First-principles data

| crystal | symmetry | case | theory | mean atomic volume [Å3/atom] | experiment |
|---|---|---|---|---|---|
| FeAs2 | Pnnm | at 2 GPa | TM | 14.4 | FeAs2 (Pnnm) at ambient pressure: volume 15.23 Å³/atom (diffraction) |
| OsPSb | Pmn21 | - | r²SCAN | 18.1 | - |
| ordered CuIn₀.₅Al₀.₅Te₂ | I4̄, tetragonal | - | BEEF-vdW | 30.4 | - |
| InLaSeS | Pm, monoclinic | - | MACE-MPA-0 (machine-learned potential) | 26.0 | - |
| Zr6CuGa | Pm-3 | - | r²SCAN | 20.3 | - |
| lithium scandium bismuth oxide (LiSc₂BiO₆) | R3, rhombohedral | at 8 GPa | r²SCAN | 11.4 | - |
| RbAg₂PS₄ | I4̄2m, tetragonal | - | r²SCAN+SOC | 23.3 | - |
| TiSiC₂ | P4̄m2, tetragonal | at 4.5 GPa | BEEF-vdW | 11.6 | - |
| Mo3SSe4Te | Cm | - | PET-OMat-S+D3(BJ) (machine-learned potential) | 20.2 | - |
| L12 Pd₃Ti | - | +1.5% biaxial strain in the (111) plane | GGA-PBEsol | 14.8 | unstrained Pd3Ti (Pm-3m): volume 13.94 Å³/atom (diffraction) |
| InGeTe2 | R-3m | +3% biaxial strain in the (0001) plane | GGA-PBEsol | 28.0 | - |
| Ni-Cu-Al compound Ni₂CuAl | I4̄m2, tetragonal | - | GGA-PBEsol | 11.2 | - |